Calculated properties

LaFe3B4O12 (space group R32), (0001)-plane biaxial strain: +0.75% | HSE06 hybrid DFT (remark: not the ground state) | theoretical electronic band gap: 3.4 eV
Sr2Ca2As2O (space group Cmm2), +2% biaxial strain in the (100) plane | rev-vdW-DF2 | theoretical electronic band gap: 1.2 eV
α-hafnium, P = 4.5 GPa | r2SCAN meta-GGA | theoretical electronic band gap: 0.0 eV [experimental value: Hf (hcp, P63/mmc) at ambient pressure: band gap = 0 eV (a metal, no gap)]
Nb2VRe (space group P2/m) | revPBE | theoretical electronic band gap: 0.0 eV
purple plague (AuAl2) (space group Fm-3m), [111] axis strained uniaxially by +1% | LAK | theoretical electronic band gap: 0.0 eV [experimental value: unstrained AuAl2 (Fm-3m): band gap = 0 eV (a metal, no gap)]
ScGa2In3N6 (space group C2/m) | DFT (PBEsol) | theoretical electronic band gap: 1.1 eV
cadmium orthostannate (space group Fd-3m) | PBE0@PBE | theoretical electronic band gap: 2.2 eV
Al4P3As (space group P-4m2), +2.25% biaxial strain in the (001) plane | HSE06@PBE | theoretical electronic band gap: 2.0 eV
Hf3GeO8 (space group P-43m), (111)-plane biaxial strain: -2% | HSE06@PBE | theoretical electronic band gap: 6.3 eV
tetragonal barium titanium oxide (space group P4mm), [001] axis strained uniaxially by +1.6% | r2SCAN meta-GGA | theoretical electronic band gap: 2.3 eV [experimental value: unstrained BaTiO3 (perovskite, P4mm): band gap = 3.3 eV (approximate)]
1T-hafnium diselenide, (0001)-plane biaxial strain: -1.5% | PBE+D3(BJ) (remark: doubtful: the gap is so narrow that the bands may be crossed or inverted) | theoretical electronic band gap: 0.1 eV [experimental value: unstrained HfSe2 (P-3m1): band gap = 1.1 eV]
Mg4SnGeSi2O12 (space group P1) | DFT (PBEsol) | theoretical electronic band gap: 2.8 eV
GeSi3O8 (space group P2/m), [100] axis strained uniaxially by -1.6% | HSE06@PBE | theoretical electronic band gap: 6.0 eV
L11 PtCu (space group R-3m), under biaxial strain of +1% in the (0001) plane, other dimensions fixed | DFT-LDA | theoretical electronic band gap: 0.0 eV
C (space group Fd-3m), +1.5% biaxial strain in the (001) plane | HSE06 hybrid DFT | theoretical electronic band gap: 4.8 eV [experimental value: unstrained C (diamond II, Fd-3m): band gap = 5.47 eV]
zinc silicon nitride (space group R3m) | DFT (PBE) | theoretical electronic band gap: 0.6 eV
Ge3Si3N8 (space group Pm), -1.5% biaxial strain in the (001) plane | HSE06@PBE | theoretical electronic band gap: 5.1 eV
Te (space group Pm-3m), +4.5% shear strain between [110] and [001] | r2SCAN+D3(BJ) | theoretical electronic band gap: 0.0 eV [experimental value: unstrained Te (P3121): band gap = 0.34 eV (bulk)]
Zn5SSe2Te2 (space group R3m) | HSE06 hybrid DFT | theoretical electronic band gap: 1.4 eV
MgZn5O6 (space group R3) | HSE06@PBE | theoretical electronic band gap: 2.9 eV
InSbSeTe2, ultrathin sheet | PW91 (remark: doubtful: the gap is so narrow that the bands may be crossed or inverted) | theoretical electronic band gap: 0.1 eV
Li2IBr (space group P4/mmm) | GW (G0W0 from PBE) | theoretical electronic band gap: 6.2 eV
Lu2TaNbO8 (space group C2) | HSE06@PBE | theoretical electronic band gap: 5.7 eV
PbZnS2 (space group P-6m2) | DFT-LDA | theoretical electronic band gap: 0.0 eV